* zinc-blende SiGe [F-43m], +2.4% biaxial strain in the (110) plane: GFN1-xTB (tight binding) (remark: without LO-TO splitting) ω_max(Γ) 321 cm-1; vs experiment: Si0.5Ge0.5 (diamond-type random alloy, Fd-3m): highest zone-centre phonon = 490 cm⁻¹ (film, 300 K, Raman scattering)
* AuBi intermetallic [No. 156]: PBE E_form 0.1 eV atom⁻¹
* Bi₂FeAlO₆ (bismuth iron aluminum oxide) [No. 12]: PBEsol calculated E_gap 0.0 eV
* Sr₂ZrTiO₆ (strontium zirconium titanium oxide) [No. 123]: rigid-ion Morse (force field) lowest zone-centre optic mode frequency (negative when imaginary) -79.43 cm-1
* Mo [Im-3m]: r²SCAN elastic stiffness coefficient c44 101.8 GPa, polycrystalline Poisson's ratio ν (Hill average) 0.305, speed of sound (longitudinal, polycrystalline) 6.557 km s⁻¹, polycrystalline transverse sound velocity 3.475 km s⁻¹, Debye temperature derived from elastic moduli 461.7 K; vs experiment: C44 = 110 GPa (bcc), Poisson's ratio = 0.32 (bcc, 298 K), longitudinal speed of sound = 6300 m/s (typical value), transverse speed of sound = 3.569 km/s (cubic, 0 K), Debye temperature = 450 K (bcc)
* NaSbF₆ [No. 225]: AM05 (remark: doubtful) hole effective mass m_h* harmonically averaged over directions 5.001 m0
* Zr₃Ta₃Mo₂Si₄ (zirconium tantalum molybdenum silicide) [No. 38], +2.4% shear strain between [100] and [001]: PBE DOS within ~0.4 eV of E_F 0.650 states/eV per atom
* AlIn3Sb4 [P-43m]: r²SCAN E_form -0.2 eV atom⁻¹
* Ge₂HfN₄ [No. 11]: MACE-MPA-0 (machine-learned potential) E_form -0.5 eV atom⁻¹
* Ni₃TeO₆ [No. 146]: SCAN net magnetization 0.2 μB per atom
* NiSiN2 [P3m1]: LDA calculated E_gap 0.0 eV
* ScGeSe₂I [No. 119], -0.8% biaxial strain in the (001) plane: LDA V/N 29 Å^3/atom
* η-Hf₃N₂: PBE lattice parameter a 3.218 Å, unit cell dimension c 23.33 Å, crystallographic density D_x 13.41 g/cm3, average distance from each atom to its closest neighbor 2.272 Å; vs experiment: a = 3.206, c = 23.26 Å (ε, X-ray powder diffraction)
* rhombohedral Sb, +3.6% biaxial strain in the (0001) plane, other dimensions held: PET-OMat-S (machine-learned potential) (remark: without LO-TO splitting) ω_max(Γ) 142 cm-1; vs experiment: unstrained Sb (rhombohedral beta-phase (grey arsenic type), R-3m): highest zone-centre phonon = 149.2 cm⁻¹ (Raman spectroscopy)
* YPbPS [No. 123], -1.5% biaxial strain in the (001) plane: r²SCAN+rVV10 (remark: doubtful) DOS within ~0.2 eV of E_F 0.039 states/eV per atom
* AgS (silver sulfide) [No. 216]: LDA DOS within ~0.2 eV of E_F 0.814 states/eV per atom, mean Fermi velocity ⟨v_F⟩ 5.218 10⁵ m/s
* Ba3SrNb2O9 [P63/mmc], -0.75% uniaxial strain along [1-100]: PBEsol hole effective mass m_h* harmonically averaged over directions 2.342 m0, strain energy 0.401 meV per atom, σ_uniaxial (tensile > 0) -0.932 GPa
* Mg14CuMnO16 [P4/mmm]: PBEsol V/N 9 Å^3/atom
* Pb₂ZrSnO₆ (lead zirconium tin oxide) [No. 25]: PBEsol calculated E_gap 2.6 eV
* HfNbO₄ (hafnium niobium oxide) [No. 166]: MACE-MPA-0 (machine-learned potential) V/N 11 Å^3/atom
* Ca₃Ni₄Ge₄ (calcium nickel germanide) [No. 217]: PBE lattice parameter a 7.346 Å
* TbZn₂Ga intermetallic [No. 225]: PBEsol DOS within ~0.2 eV of E_F 1.883 states/eV per atom, mean Fermi velocity ⟨v_F⟩ 1.326 10⁵ m/s, electron spin polarization in an energy window around E_F -80.25 %, maximum local spin moment 5.661 μ_B
* FeCrO₄ (iron chromium oxide), two-dimensional structure, +1.5% uniaxial strain in its plane, at right angles to a shortest lattice vector: PBEsol lattice parameter a 2.795 Å, b-axis length 5.000 Å, average distance from each atom to its closest neighbor 1.878 Å, distance between the outermost atomic planes 1.895 Å, minimum distance from Fe to its nearest neighbors 1.872 Å, distance from iron to the furthest atom in its first coordination sphere 1.910 Å
* AlBN₂, two-dimensional structure: PBE calculated minimum vertical band gap 3.307 eV